Q: What does PBE+D3 give for Zn$_4$S$_3$Se (Amm2) (remark: doubtful: it includes the strain energy of another functional's geometry)?
A: The E$_{form}$ is -0.83 eV atom⁻¹.

Q: What does r2SCAN give for HfNb$_2$WO$_8$ (Pmmm) (remark: doubtful: it includes the strain energy of another functional's geometry)?
A: The E$_{form}$ is -2.71 eV atom⁻¹.

Task: estimate the SevenNet-l3i5 (machine-learned potential) result for Hf4S4TeSe3 (P1) (remark: doubtful: it includes the strain energy of another functional's geometry).
Answer: E$_{form}$ -1.39 eV atom⁻¹

Task: estimate the PBE+D3(BJ) result for a 2D sheet of In$_6$Se$_5$S (Cm) (1 layer).
Answer: E$_{form}$ -0.43 eV atom⁻¹

Task: estimate the PBE result for PdNiGe$_2$ (P2$_1$/m) (remark: doubtful: it includes the strain energy of another functional's geometry).
Answer: E$_{form}$ -0.28 eV atom⁻¹

In experiments on MgHg2 (I4/mmm), the formation enthalpy is -60.5 kJ/mol (298 K, Knudsen effusion mass spectrometry).
Q: What does PBEsol give for MgHg2 (I4/mmm)?
A: The E$_{form}$ is -0.22 eV atom⁻¹.

Q: What does LAK give for Ag4Al3GaO8 (R-3m) (remark: doubtful: it includes the strain energy of another functional's geometry)?
A: The E$_{form}$ is -2.05 eV atom⁻¹.

In the lab, SrSi2 (I41/amd) shows a formation enthalpy of -120.9 kJ/mol, or -0.4177 eV/atom (298 K, Knudsen effusion mass spectrometry and weight loss).
Task: estimate the PBE result for SrSi2 (P4132).
Answer: E$_{form}$ -0.37 eV atom⁻¹

Experiment gives GaP (cubic, F-43m) a formation enthalpy of -102 kJ/mol.
Task: estimate the PET-OMAD-S (machine-learned potential) result for wurtzite GaP (P6$_3$mc).
Answer: E$_{form}$ -0.40 eV atom⁻¹

Q: What does rVV10 give for SnGeSbGaTe$_5$ (P3m1)?
A: The E$_{form}$ is -0.15 eV atom⁻¹.

Task: estimate the PBE+D3 result for Te11Se (C2) (remark: doubtful: it includes the strain energy of another functional's geometry).
Answer: E$_{form}$ 0.01 eV atom⁻¹

Q: What does PBEsol give for Ta$_2$NbC$_3$ (Immm)?
A: The E$_{form}$ is -0.67 eV atom⁻¹.

Task: estimate the LDA result for VMnO$_3$ (R32) (remark: doubtful: it includes the strain energy of another functional's geometry).
Answer: E$_{form}$ -2.28 eV atom⁻¹

Q: What does SevenNet-0 (machine-learned potential) give for Na$_8$TiSiO$_8$ (P1)?
A: The E$_{form}$ is -2.13 eV atom⁻¹.

Task: estimate the WC result for Ba$_2$ZrSnO$_6$ (Fm-3m).
Answer: E$_{form}$ -2.87 eV atom⁻¹

Task: estimate the r2SCAN result for RbSrCO$_3$F (P-6m2).
Answer: E$_{form}$ -2.62 eV atom⁻¹

Task: estimate the r2SCAN result for TaNbV$_2$O$_{10}$ (Pm).
Answer: E$_{form}$ -2.66 eV atom⁻¹

Task: estimate the PBE result for HfZr$_3$C$_4$ (Cmmm).
Answer: E$_{form}$ -0.94 eV atom⁻¹

When HfTiO4 (orthorhombic alpha-PbO2 type, disordered, Pbcn) is measured, the formation enthalpy is -2034 kJ/mol (powder, 298 K, oxide-melt solution calorimetry with tabulated oxide enthalpies).
Task: estimate the PBEsol result for HfTiO$_4$ (I-4m2).
Answer: E$_{form}$ -3.36 eV atom⁻¹

Task: estimate the PBEsol result for WMoO$_6$ (Pmc2$_1$) (remark: doubtful: it includes the strain energy of another functional's geometry).
Answer: E$_{form}$ -2.04 eV atom⁻¹

Q: What does SevenNet-l3i5 (machine-learned potential) give for Sc$_4$O$_3$Se$_3$ (R32)?
A: The E$_{form}$ is -2.34 eV atom⁻¹.

Task: estimate the PBE+D3(BJ) result for a 2D sheet of NbMoS$_2$Se$_2$ (Pm) (1 layer).
Answer: E$_{form}$ -0.82 eV atom⁻¹

Task: estimate the PBE result for TaW$_2$MoP$_4$ (Pmm2).
Answer: E$_{form}$ -0.61 eV atom⁻¹

Task: estimate the PBEsol result for In2Ga2As2SbP (Pm).
Answer: E$_{form}$ -0.18 eV atom⁻¹

Q: What does PBE give for Rh3Cu2Pd (P-62m)?
A: The E$_{form}$ is 0.10 eV atom⁻¹.

Q: What does PBEsol give for Cd$_2$SeTe (Pmn2$_1$)?
A: The E$_{form}$ is -0.45 eV atom⁻¹.

Q: What does PBE+D3(BJ) give for a 2D sheet of HfSSe (Cm) (1 layer)?
A: The E$_{form}$ is -1.42 eV atom⁻¹.

Q: What does PBE give for TiTaSi$_4$ (Amm2)?
A: The E$_{form}$ is -0.42 eV atom⁻¹.

Task: estimate the PET-MAD-S 1.6 (machine-learned potential) result for Re3Ir (I4/mmm).
Answer: E$_{form}$ -0.04 eV atom⁻¹

Task: estimate the PBE result for NbRuAl2 (I-4m2) (remark: doubtful: it includes the strain energy of another functional's geometry).
Answer: E$_{form}$ -0.35 eV atom⁻¹

As measured, HfO2 (phase not stated) has a formation enthalpy of -1113 kJ/mol (298 K).
Q: What does r2SCAN give for HfO$_2$ (Pbca)?
A: The E$_{form}$ is -3.92 eV atom⁻¹.

Q: What does LDA give for LiSi$_2$N$_3$ (Cmc2$_1$) (remark: doubtful: it includes the strain energy of another functional's geometry)?
A: The E$_{form}$ is -1.53 eV atom⁻¹.